Within PBEsol+U, Sr<sub>3</sub>Co<sub>2</sub>O<sub>6</sub> in I4/mmm, no. 139 is found to have a magnetization M of 0.36 μ_B/atom. Measurements on Sr3Co2O6 (R-3c) find a saturation moment per atom of 0.4091 μB (powder, in a saturating field, SQUID magnetometry).

Rb<sub>5</sub>TlC<sub>2</sub>O<sub>6</sub>F<sub>2</sub> in Pm, no. 6 was studied in HSE06, where its formation energy equals -1.89 eV atom⁻¹.

Within LDA, ZnVGe in P4/nmm, no. 129 is found to have an electronic DOS in a window of about ±0.2 eV centered on the Fermi energy of 0.488 states/eV per atom.

Si3GeS8 in I-42m was studied in rVV10, where its V/N equals 21.6 A^3/atom.

CaIn<sub>2</sub>O<sub>4</sub> in Fd-3m, no. 227 (biaxially strained by -1.2% in the (001) plane) was studied in r²SCAN, where its V/N equals 14.2 A^3/atom.

Ta<sub>2</sub>Si<sub>3</sub>C<sub>5</sub> in P3m1, no. 156 (-0.75% [0001] uniaxial strain) was studied in MS-B86bl, where its electronic DOS in a window of about ±0.2 eV centered on the Fermi energy equals 0.289 states/eV per atom, its elastic strain energy equals 0.732 meV atom⁻¹ and its uniaxial stress σ (positive in tension) equals -2.682 GPa.

Within LDA, YCuS<sub>2</sub> in P3m1, no. 156 is found to have a formation energy of -1.54 eV atom⁻¹.

ordered Hf<sub>0.5</sub>Zr<sub>0.5</sub>S<sub>2</sub> in C2/m, no. 12 was studied in LDA, where its calculated E<sub>g</sub>^dir equals 0.909 eV.

BaPtP in P-6m2, no. 187 was studied in WC+SOC, where its electronic DOS in a window of about ±0.2 eV centered on the Fermi energy equals 0.673 states/eV per atom and its mean magnitude of the group velocity on the Fermi surface equals 4.128 10⁵ m/s.

Within vdW-DF-C09, ordered HgSn<sub>0.5</sub>Si<sub>0.5</sub>P<sub>2</sub> in I-4, no. 82 is found to have an electron effective mass m* of 0.05 m0.

Within PBEsol, ordered CdSe<sub>0.25</sub>Te<sub>0.75</sub> in Pm, no. 6 (remark: without LO-TO splitting) is found to have a top zone-centre optical mode of 175 cm⁻¹.

Within HSE06, W<sub>2</sub>IrNi in P4/mmm, no. 123 (with the lattice vectors of W<sub>2</sub>IrRh) is found to have a calculated bandgap energy of 0.00 eV.

Nb<sub>2</sub>PtAl<sub>3</sub> in Cmmm, no. 65 (biaxially strained by +1% in the (001) plane) was studied in PBEsol, where its wavenumber of the lowest-lying optical phonon at the Brillouin zone centre (negative if imaginary) equals 65.07 cm⁻¹.

Within mBEEF, ordered Mg<sub>0.5</sub>Cd<sub>0.5</sub>S in R3m, no. 160 (biaxially strained by +1.5% in the (0001) plane) is found to have an elastic strain energy of 3.127 meV atom⁻¹ and an average in-plane stress (tensile positive) of 1.639 GPa.

Within LDA, Ta2AlB in P63/mmc is found to have a V/N of 14.5 A^3/atom.

CaPdRhP2 in I-4m2 was studied in PBEsol, where its formation energy equals -0.95 eV atom⁻¹.

Within r²SCAN, Sc<sub>3</sub>Ir<sub>2</sub>In<sub>3</sub> in P-62m, no. 189 is found to have a V/N of 19.7 A^3/atom.

KGaAsH in P3m1, no. 156 was studied in PBEsol (remark: without LO-TO splitting), where its top zone-centre optical mode equals 1560 cm⁻¹.

orthorhombic CsPbBr3 in Pnma (-2.4% uniaxial strain along [100]) was studied in HSE06, where its calculated E<sub>g</sub>^dir equals 3.833 eV.

RbPt<sub>2</sub>Se<sub>3</sub> in R-3m, no. 166 was studied in PET-OMat-S (machine-learned potential), where its formation energy equals -0.66 eV atom⁻¹.

Within rVV10, ordered Sr<sub>0.25</sub>Ca<sub>0.75</sub>Cl<sub>2</sub> in Pm-3m, no. 221 is found to have a compression modulus of 43 GPa.

MgNiP in P-6m2, no. 187 was studied in optB88-vdW, where its formation energy equals -0.56 eV atom⁻¹.

Within PBEsol, LaSc<sub>2</sub>Ni in P4/mmm, no. 123 is found to have a V/N of 21.7 A^3/atom.

ordered Ga<sub>0.5</sub>Al<sub>0.5</sub>BP<sub>2</sub> in Amm2, no. 38 (-3% (001) biaxial strain, out-of-plane dimension fixed) was studied in PET-MAD-S 1.6 (machine-learned potential) (remark: without LO-TO splitting), where its top zone-centre optical mode equals 729 cm⁻¹.

Within r²SCAN, SrCuAg in P-6m2, no. 187 (remark: doubtful) is found to have a mean magnitude of the group velocity on the Fermi surface of 6.980 10⁵ m/s.

Within PET-MAD-S 1.6 (machine-learned potential), SrCu<sub>2</sub>GaSn in Imm2, no. 44 is found to have a V/N of 20.3 A^3/atom.

Within r²SCAN, Mo<sub>3</sub>V in Cmcm, no. 63 is found to have a bulk resistivity at room temperature of 5.6 μΩ-cm.

Within PET-OMat-S (machine-learned potential), ordered Ba<sub>1.5</sub>Sr<sub>0.5</sub>HfS<sub>4</sub> in C2, no. 5 is found to have a V/N of 31.1 A^3/atom.

LiScO<sub>2</sub> in I4<sub>1</sub>/amd, no. 141 (with the lattice vectors of LiAlO<sub>2</sub>) was studied in mBJ, where its calculated E<sub>g</sub>^dir equals 5.098 eV.

La<sub>2</sub>ScRhZn<sub>2</sub> in I4/mmm, no. 139 was studied in SG4, where its formation energy equals -0.37 eV atom⁻¹.

lonsdaleite Si (-0.5% [0001] uniaxial strain) was studied in GFN1-xTB (tight binding), where its wavenumber of the lowest-lying optical phonon at the Brillouin zone centre (negative if imaginary) equals 88.60 cm⁻¹.

B2 NiAl in Pm-3m was studied in r²SCAN, where its length of lattice vector a equals 2.863 angstrom, its density equals 6.060 g/cm^3, its average nearest-neighbour interatomic distance equals 2.480 angstrom and its average bond length from Al to its 8 closest atoms equals 2.480 angstrom. Measurements on it find a = 2.881 Å (B2) and a density of 5.9 g/cm³ (B2).